{"formula": "hexagonal K₂Ag₂SeTe", "sg": "P-6m2, #187", "xc": "N12", "remark": "without LO-TO splitting", "highest-frequency Γ mode without LO–TO splitting [1/cm]": 158}
{"formula": "tetragonal TiNiPt₅", "sg": "P4/mmm, #123", "xc": "PET-OMat-S (machine-learned potential)", "remark": "without LO-TO splitting", "highest-frequency Γ mode without LO–TO splitting [1/cm]": 254}
{"formula": "orthorhombic RhPt₂NiAl₄", "sg": "Cmmm, #65", "xc": "MS-B86bl", "electronic density of states near the Fermi level (within about 0.2 eV) [states/eV per atom]": 0.400}
{"formula": "tetragonal CaLaTi₄Ir₆", "sg": "I4/mmm, #139", "xc": "LDA (VWN)", "remark": "doubtful: it includes the strain energy of another functional's geometry", "CaTi₂Ir₃–LaTi₂Ir₃ mixing energy (P4/mmm endmembers as reference) [meV/atom]": 8.288}
{"formula": "tetragonal HfZr₃V₄Ge₄", "sg": "I4mm, #107", "xc": "PET-OMat-S (machine-learned potential)", "volume per atom [Å^3/atom]": 16.9}
{"formula": "tetragonal Bi₃O₄Br", "sg": "P4/mmm, #123", "xc": "DFT (PBEsol)", "arithmetic mean of the Voigt and Reuss shear moduli [GPa]": 34.89, "aggregate Young's modulus Y (VRH) [GPa]": 89.29, "elastic stiffness coefficient c11 [GPa]": 148.2, "elastic stiffness coefficient c12 [GPa]": 83.56, "elastic stiffness coefficient c13 [GPa]": 32.69}
{"formula": "Y2SSe2", "sg": "Immm", "case": "on the lattice of Sc2SSe2", "xc": "MS2", "computed band gap E_g [eV]": 0.64}
{"formula": "CuAlS2", "sg": "P-4m2", "xc": "AFQMC", "cohesive energy [eV atom⁻¹]": 4.316}
{"formula": "tetragonal YAg₅Sb", "sg": "P4/mmm, #123", "xc": "DFT-LDA", "volume per atom [Å^3/atom]": 20.2}
{"formula": "orthorhombic InAlBAs₃", "sg": "Pmn2₁, #31", "xc": "HSE06 hybrid DFT", "remark": "doubtful: it includes the strain energy of another functional's geometry", "formation energy from the elements [eV atom⁻¹]": -0.18}
{"formula": "Pt2Mo-type VNi₂", "sg": "Immm, #71", "case": "-1.6% biaxial strain in the (001) plane", "xc": "MEAM (force field)", "remark": "doubtful: it relaxed to a cell whose proportions differ from the given one's by over 8%; without LO-TO splitting", "highest-frequency Γ mode without LO–TO splitting [1/cm]": 383}
{"formula": "pyrochlore scandium pyrosilicate", "case": "-3% biaxial strain in the (111) plane", "xc": "DFT-LDA", "⟨ε_∞⟩": 4.432, "long-wavelength index of refraction (isotropic average)": 2.105, "linear birefringence (e-ray index minus o-ray index)": 0.010, "measured": "unstrained Sc2Si2O7 (thortveitite, C2/m): refractive index 1.793 (single crystal, at 589 nm, middle principal value)"}
{"formula": "monoclinic ZrTiSi₂", "sg": "P2₁/m, #11", "xc": "HSE06 hybrid DFT", "electronic density of states near the Fermi level (within about 0.2 eV) [states/eV per atom]": 0.198}
{"formula": "triclinic Mg₃Zn₃S₂Te₄", "sg": "P1, #1", "xc": "HSE06 hybrid DFT", "formation energy from the elements [eV atom⁻¹]": -0.91}
{"formula": "hexagonal KZnP", "sg": "P6₃/mmc, #194", "xc": "DD-RSH-CAM", "computed band gap E_g [eV]": 1.84}
{"formula": "orthorhombic InAl₄N₅", "sg": "Imm2, #44", "xc": "r2SCAN meta-GGA", "computed lowest direct bandgap [eV]": 2.706, "measured": "Al0.8In0.2N (alloy, P63mc): band gap 4.24 eV (film, along c, 300 K, spectroscopic ellipsometry)"}
{"formula": "rhombohedral KLaSSe", "sg": "R3m, #160", "xc": "r2SCAN meta-GGA", "minimum optical phonon frequency ω_min at the Γ point (imaginary modes negative) [1/cm]": 93.92, "average lattice thermal conductivity at 300 K [W/(m K)]": 3.392, "phonon thermal conductivity perpendicular to the c-axis at 300 K [W/(m K)]": 4.354, "c-axis lattice thermal conductivity at 300 K [W/(m K)]": 1.466, "average κ_L at 300 K (isotopically pure) [W/(m K)]": 3.429}
{"formula": "rhombohedral Ga₄Al₄NAs₇", "sg": "R3m, #160", "xc": "PET-OMat-S (machine-learned potential)", "remark": "without LO-TO splitting", "highest-frequency Γ mode without LO–TO splitting [1/cm]": 676}
{"formula": "orthorhombic BeZn₃S₂Se₂", "sg": "Cmm2, #35", "case": "-0.5% biaxial strain in the (001) plane", "xc": "DFT (PBEsol)", "remark": "without LO-TO splitting", "highest-frequency Γ mode without LO–TO splitting [1/cm]": 489}
{"formula": "orthorhombic GaAlB₂N₄", "sg": "Amm2, #38", "case": "-0.75% biaxial strain in the (001) plane", "xc": "r2SCAN meta-GGA", "computed lowest direct bandgap [eV]": 3.770}
{"formula": "rhombohedral ScAlO₃ (scandium orthoaluminate)", "sg": "R3c, #161", "xc": "TASK", "remark": "doubtful", "electron band mass [m_0]": 2.73}
{"formula": "tetragonal MgZn₄Se₂Te₃", "sg": "I-4m2, #119", "case": "+1.2% uniaxial strain along [001]", "xc": "DFT (PBEsol)", "E_strain [meV/atom]": 0.424, "longitudinal stress in uniaxial tension (+) or compression (−) [GPa]": 0.465}
{"formula": "tetragonal Zr₃Sc₃Ru₂Pt₄", "sg": "I4/mmm, #139", "xc": "r2SCAN meta-GGA", "minimum optical phonon frequency ω_min at the Γ point (imaginary modes negative) [1/cm]": -29.17}
{"formula": "tetragonal Mg₂Y₂AgAu₃", "sg": "I4mm, #107", "xc": "vdW-DF", "volume per atom [Å^3/atom]": 21.3}